DFT results

hybrid DFT (HSE06) run on Ag16Mg7CdGe8O32 in I-4 finished: calculated band gap Eg = 1.81 eV
r²SCAN+rVV10 run on NaCuZrSe3 in Pnma, no. 62 finished: mass density = 5.23 g/cm³, energy above the convex hull of competing phases = -24 meV per atom, crystal binding energy relative to isolated atoms = 4.46 eV atom⁻¹
r²SCAN+rVV10 run on Rb3NbTe2Se2 in Pnma, (010) surface finished: ionisation energy = 4.25 eV
r²SCAN+rVV10 run on CdGa4Sb4S in R3m, (20-25) surface finished: surface energy per unit area = 0.73 J m⁻²
hybrid DFT (HSE06) run on SrInAlSe4 in P4/nbm, no. 125 finished: calculated band gap Eg = 2.45 eV
DFT (LDA) run on C15 TaV2 in Fd-3m finished: E_f = -0.10 eV atom⁻¹
hybrid DFT (HSE06) run on silver aluminum telluride (AgAlTe2) in I-42d, no. 122, carriers: electrons finished: HSE06 minimum same-k energy spacing from the lowest conduction band to the next near the conduction band minimum (up to 5 eV) = 0.58 eV
the study of a defect (r²SCAN, against HSE06's band edges, with one trapped carrier's self-interaction removed) run on KSi2P3 in C2/c, no. 15, In(Si) finished: formation energy of the defect with the Fermi level at mid-gap, under growth conditions that favour it = 0.73 eV
DFT (r2SCAN) run on ZrTa5C5 in C2/m, no. 12, (0 1 0) surface finished: WF = 3.53 eV
r²SCAN+rVV10 run on KCdAs in P4/nmm finished: bulk modulus B0 = 33 GPa
HSE06+D3 run on CuInSiTe4 in I-4 finished: E_f = -0.22 eV atom⁻¹
DFT (r2SCAN) run on ZrCuSi in Pnma, no. 62, (1 0 1) surface finished: surface energy per unit area = 2.00 J m⁻²
r²SCAN+rVV10 run on In7SbSe20 in Cm, no. 8 finished: net magnetic moment μ = 0.00 μB per atom
DFT (r2SCAN) run on Sc6C3Se2 in C2/m, no. 12 (remark: the magnetic order is undecided) finished: net magnetic moment μ = 0.09 μB per atom
r²SCAN+U run on Ti2WO6 in P-31m, no. 162 finished: modulus of elasticity in shear = 117 GPa, E = 301 GPa
rev-vdW-DF2 run on rhombohedral antimony telluride in R-3m, no. 166 finished: volume = 32.8 A^3/atom; vs lab value: volume 31.97 Å³/atom (302 K, diffraction)
DFT (r2SCAN) run on Pd5Te6 in C2/m finished: bulk modulus B0 = 62 GPa
DFT (r2SCAN) run on Cu2GeTe2S in Imm2, no. 44, (1 0 0) surface finished: WF = 5.22 eV
hybrid DFT (HSE06) run on Ba2SrWO6 in C2/m, no. 12 finished: calculated band gap Eg = 4.33 eV
r²SCAN+rVV10 run on rubidium cadmium chloride (RbCdCl3) in Pnma, no. 62, (1 0 1) surface finished: ionisation energy = 6.84 eV
DFT (r2SCAN) run on CuCrVS4 in Imma finished: E_f = -0.95 eV atom⁻¹
a search for surface states (r²SCAN) run on aluminum tantalate (AlTaO4) in C2/m, no. 12 (remark: may differ on a face or cut of like energy) finished: semilocal-DFT surface bandgap = 4.28 eV
DFT (r2SCAN) run on CaTiPd6 in P4/mmm, no. 123 finished: modulus of elasticity in shear = 51 GPa, E = 135 GPa
G₀W₀@r²SCAN, before the exciton run on FeSi2 in Cmce finished: one-shot GW bandgap before subtracting the exciton binding energy = 1.18 eV
DD-RSH-CAM with spin-orbit coupling run on MgCd3S4 in Pmn21, no. 31 finished: calculated band gap Eg = 3.48 eV
r²SCAN+rVV10 run on Tl2HgSiSe4 in I-42m, no. 121 finished: volume = 26.8 A^3/atom
DFT (r2SCAN) run on TbPt2In in P63/mmc, no. 194, (10-12) surface (remark: on (10−12), with the saddle 0.76 eV below the gas) finished: Ea(H2O(g) dissociative adsorption, r2SCAN) = 0.00 eV
DFT (r2SCAN) run on Zr3Fe4Si4 in Immm, no. 71, (1 2 1) surface finished: WF = 4.20 eV
hybrid DFT (HSE06) run on rhombohedral aluminum carbide in R-3m, no. 166 finished: n-type Fermi surface complexity factor Nv*K* from HSE06 = 3.9, HSE06 conduction-band effective mass in the light-mass direction = 0.28 mₑ, HSE06 electron effective mass along the heaviest direction = 0.97 mₑ, minimum vertical separation between the two lowest conduction bands near the CBM (HSE06) = 1.49 eV, assured n-type complexity factor calculated with the HSE06 hybrid functional = 3.9, assured electron density-of-states effective mass (HSE06) = 0.92 mₑ
DFT (r2SCAN) run on BaSeF in Cmce finished: volume = 25.6 A^3/atom
DFT (r2SCAN) run on Zr2TiN in R-3m, no. 166 finished: E_f = -0.91 eV atom⁻¹
hybrid DFT (HSE06) run on nickel orthosilicate olivine finished: volume = 10.1 A^3/atom; vs lab value: volume 10.11 Å³/atom (diffraction)